Formula	Space group	System	Theory	Remark	Result	measured
tetragonal SrTiO3	I4/mcm	+0.75% biaxial strain in the (110) plane	HSE06	-	unit-cell parameter a 5.518 angstrom; lattice constant c 7.858 angstrom; density ρ 5.095 g/cc; average distance from each atom to its closest neighbor 2.102 angstrom; minimum distance from O to its nearest neighbors 1.941 angstrom; longest center-to-vertex distance in the O coordination polyhedron 1.965 angstrom	unstrained SrTiO3 (I4/mcm): a = 5.511, c = 7.796 Å (diffraction); unstrained SrTiO3 (Pm-3m): density 5.13 g/cm³ (specific gravity)
BaSrCa4O6	C2/m	-	PBEsol	-	unit-cell parameter a 18.29 angstrom; unit-cell parameter b 3.492 angstrom; lattice constant c 6.066 angstrom; density ρ 4.373 g/cc; average distance from each atom to its closest neighbor 2.421 angstrom; ∠(a, c) of the conventional cell 109.4 deg	-
tetragonal Li2MgSiSe4	I-42m	-	HSE06	-	unit-cell parameter a 5.674 angstrom; lattice constant c 11.61 angstrom; density ρ 3.397 g/cc; average distance from each atom to its closest neighbor 2.380 angstrom	-
monoclinic Ca3BaGe4O12	Pm	biaxially strained by -1.2% in the (100) plane	PBEsol	-	unit-cell parameter a 5.401 angstrom; unit-cell parameter b 7.459 angstrom; lattice constant c 5.299 angstrom; density ρ 5.757 g/cc; average distance from each atom to its closest neighbor 1.999 angstrom; minimum distance from Ca to its nearest neighbors 2.349 angstrom	-
triclinic C6H4INO2	P-1	pressure: 1.5 GPa	HSE06+D3	-	unit-cell parameter a 3.964 angstrom; unit-cell parameter b 5.997 angstrom; lattice constant c 14.15 angstrom; density ρ 2.599 g/cc; average distance from each atom to its closest neighbor 1.221 angstrom; mean first-shell distance at the I site 2.086 angstrom	-
FeCo3Ni3	P63/m	-2.4% biaxial strain in the (0001) plane	PBEsol	-	unit-cell parameter a 6.357 angstrom; lattice constant c 4.040 angstrom; density ρ 9.601 g/cc; average distance from each atom to its closest neighbor 2.384 angstrom; minimum distance from Co to its nearest neighbors 2.371 angstrom; longest center-to-vertex distance in the Co coordination polyhedron 2.458 angstrom	-
tetragonal Ge3SnSe2Te2	P4mm	uniaxial [110] strain of +1.6%	HSE06	-	unit-cell parameter a 4.206 angstrom; lattice constant c 12.03 angstrom; density ρ 5.850 g/cc; average distance from each atom to its closest neighbor 2.711 angstrom; minimum distance from Sn to its nearest neighbors 2.963 angstrom; longest center-to-vertex distance in the Sn coordination polyhedron 3.146 angstrom	-
orthorhombic In2Ce2La	Imm2	uniaxial [100] strain of +0.8%	PBEsol	-	unit-cell parameter a 4.706 angstrom; unit-cell parameter b 7.373 angstrom; lattice constant c 8.247 angstrom; density ρ 7.531 g/cc; average distance from each atom to its closest neighbor 2.945 angstrom; minimum distance from La to its nearest neighbors 3.188 angstrom	-
tetragonal Ru3WNbV	P4mm	-	r²SCAN	-	unit-cell parameter a 2.918 angstrom; lattice constant c 10.38 angstrom; density ρ 11.86 g/cc; average distance from each atom to its closest neighbor 2.619 angstrom	-
Sr2GaP2O8F2	P21/c	+0.75% biaxial strain in the (001) plane	r²SCAN	-	unit-cell parameter a 8.210 angstrom; unit-cell parameter b 7.350 angstrom; lattice constant c 13.41 angstrom; density ρ 4.053 g/cc; average distance from each atom to its closest neighbor 1.732 angstrom; minimum distance from Ga to its nearest neighbors 1.874 angstrom	-
trigonal Zr3S5Te	P3m1	-	r²SCAN+D3(BJ)	-	unit-cell parameter a 3.714 angstrom; lattice constant c 18.07 angstrom; density ρ 4.320 g/cc; average distance from each atom to its closest neighbor 2.599 angstrom	-
Ga5N2P2As	Imm2	-2% uniaxial strain along [010]	r²SCAN	-	unit-cell parameter a 3.654 angstrom; unit-cell parameter b 3.580 angstrom; lattice constant c 25.22 angstrom; density ρ 5.170 g/cc; average distance from each atom to its closest neighbor 2.177 angstrom; minimum distance from P to its nearest neighbors 2.296 angstrom	-
trigonal GeBi2Sb2Te7	P-3m1	-	r²SCAN+rVV10	-	unit-cell parameter a 4.313 angstrom; lattice constant c 24.25 angstrom; density ρ 6.918 g/cc; average distance from each atom to its closest neighbor 3.035 angstrom	-
monoclinic CaGe2O5	-	-	r²SCAN	-	unit-cell parameter a 6.565 angstrom; unit-cell parameter b 8.809 angstrom; lattice constant c 6.896 angstrom; density ρ 4.807 g/cc; average distance from each atom to its closest neighbor 1.842 angstrom; ∠(a, c) of the conventional cell 113.2 deg	CaGe2O5 (phase not stated): density 4.86 g/cm³
trigonal OsMnBaO6	P312	biaxially strained by -4.5% in the (0001) plane	r²SCAN	-	unit-cell parameter a 4.877 angstrom; lattice constant c 6.018 angstrom; density ρ 6.410 g/cc; average distance from each atom to its closest neighbor 1.959 angstrom; minimum distance from Os to its nearest neighbors 1.911 angstrom; longest center-to-vertex distance in the Os coordination polyhedron 1.911 angstrom	-
AuAg2Sn4	C2/m	-1.5% biaxial strain in the (001) plane	r²SCAN	-	unit-cell parameter a 13.03 angstrom; unit-cell parameter b 4.364 angstrom; lattice constant c 5.934 angstrom; density ρ 9.102 g/cc; average distance from each atom to its closest neighbor 2.810 angstrom; minimum distance from Au to its nearest neighbors 2.773 angstrom	-
MgInSnBi	P4mm	-	PBEsol	-	unit-cell parameter a 3.328 angstrom; lattice constant c 9.449 angstrom; density ρ 7.405 g/cc; average distance from each atom to its closest neighbor 3.215 angstrom	-
monoclinic CdCu2SiSe3Te	Cm	-	HSE06	-	unit-cell parameter a 8.319 angstrom; unit-cell parameter b 8.248 angstrom; lattice constant c 6.927 angstrom; density ρ 5.455 g/cc; average distance from each atom to its closest neighbor 2.409 angstrom; ∠(a, c) of the conventional cell 125.9 deg	-
Zr2Hf2S7Se	Cm	-	HSE06	-	unit-cell parameter a 12.69 angstrom; unit-cell parameter b 7.438 angstrom; lattice constant c 7.317 angstrom; density ρ 4.928 g/cc; average distance from each atom to its closest neighbor 2.553 angstrom; ∠(a, c) of the conventional cell 124.7 deg	-
PbSnMgTe3	Imm2	+3% biaxial strain in the (100) plane	HSE06	-	unit-cell parameter a 4.342 angstrom; unit-cell parameter b 6.533 angstrom; lattice constant c 13.70 angstrom; density ρ 6.265 g/cc; average distance from each atom to its closest neighbor 3.050 angstrom; minimum distance from Sn to its nearest neighbors 3.066 angstrom	-
TaVO5	Pmc21	+1.5% biaxial strain in the (001) plane	PBEsol	-	unit-cell parameter a 3.446 angstrom; unit-cell parameter b 11.84 angstrom; lattice constant c 5.428 angstrom; density ρ 4.677 g/cc; average distance from each atom to its closest neighbor 1.773 angstrom; minimum distance from Ta to its nearest neighbors 1.828 angstrom	-
orthorhombic PtNiNb5Ti	Pmm2	biaxially strained by -1.5% in the (100) plane	r²SCAN	-	unit-cell parameter a 5.142 angstrom; unit-cell parameter b 5.037 angstrom; lattice constant c 5.011 angstrom; density ρ 9.803 g/cc; average distance from each atom to its closest neighbor 2.574 angstrom; minimum distance from Pt to its nearest neighbors 2.783 angstrom	-
monoclinic In4SiS4	Cc	uniaxial [010] strain of +1%	PBEsol	-	unit-cell parameter a 13.66 angstrom; unit-cell parameter b 10.95 angstrom; lattice constant c 6.538 angstrom; density ρ 4.645 g/cc; average distance from each atom to its closest neighbor 2.439 angstrom; minimum distance from In to its nearest neighbors 2.731 angstrom	-
monoclinic CdAg2SiS3Te	Cm	biaxially strained by +1.6% in the (001) plane	HSE06	-	unit-cell parameter a 8.385 angstrom; unit-cell parameter b 8.104 angstrom; lattice constant c 7.093 angstrom; density ρ 4.865 g/cc; average distance from each atom to its closest neighbor 2.351 angstrom; minimum distance from Te to its nearest neighbors 2.519 angstrom	-
monoclinic AlIn3Sb4	P2/m	-	PBEsol	-	unit-cell parameter a 7.262 angstrom; unit-cell parameter b 4.200 angstrom; lattice constant c 7.356 angstrom; density ρ 6.733 g/cc; average distance from each atom to its closest neighbor 2.918 angstrom; ∠(a, c) of the conventional cell 109.3 deg	-
Y3PdZn2	P4/mmm	+2.4% uniaxial strain along [001]	r²SCAN	-	unit-cell parameter a 3.521 angstrom; lattice constant c 10.83 angstrom; density ρ 6.233 g/cc; average distance from each atom to its closest neighbor 3.055 angstrom; minimum distance from Zn to its nearest neighbors 3.068 angstrom; longest center-to-vertex distance in the Zn coordination polyhedron 3.622 angstrom	-
triclinic C6H10Cl4N4Sn	P-1	pressure: 4 GPa	HSE06+D3	-	unit-cell parameter a 6.758 angstrom; unit-cell parameter b 6.797 angstrom; lattice constant c 7.122 angstrom; density ρ 2.343 g/cc; average distance from each atom to its closest neighbor 1.275 angstrom; minimum distance from H to its nearest neighbors 1.037 angstrom	-
tetragonal C3H9In	P42/n	-	rVV10	-	unit-cell parameter a 12.99 angstrom; lattice constant c 6.100 angstrom; density ρ 2.064 g/cc; average distance from each atom to its closest neighbor 1.181 angstrom; minimum distance from H to its nearest neighbors 1.094 angstrom; longest center-to-vertex distance in the H coordination polyhedron 1.099 angstrom	a = 13.045, c = 6.278 Å (100 K, diffraction)
Hf3TiN2	Amm2	+0.5% biaxial strain in the (001) plane	r²SCAN	-	unit-cell parameter a 3.209 angstrom; unit-cell parameter b 7.551 angstrom; lattice constant c 7.251 angstrom; density ρ 11.55 g/cc; average distance from each atom to its closest neighbor 2.165 angstrom; minimum distance from Ti to its nearest neighbors 2.114 angstrom	-
triclinic C11H12FIN4O3	P1	-	r²SCAN+D3(BJ)	doubtful: two programs disagree under rVV10	unit-cell parameter a 5.519 angstrom	a = 5.26, b = 7.157, c = 9.013 Å (single crystal, 293 K, single-crystal X-ray diffraction, on the paper's own axes)
CsCrS2	Immm	no spin	r²SCAN	-	unit-cell parameter a 5.384 angstrom; unit-cell parameter b 7.167 angstrom; lattice constant c 11.92 angstrom; density ρ 3.596 g/cc; average distance from each atom to its closest neighbor 2.504 angstrom	-
monoclinic Y5CsS8	C2/m	biaxially strained by -2.4% in the (001) plane	r²SCAN	-	unit-cell parameter a 19.90 angstrom; unit-cell parameter b 3.904 angstrom; lattice constant c 9.883 angstrom; density ρ 3.713 g/cc; average distance from each atom to its closest neighbor 2.736 angstrom; minimum distance from Cs to its nearest neighbors 3.703 angstrom	-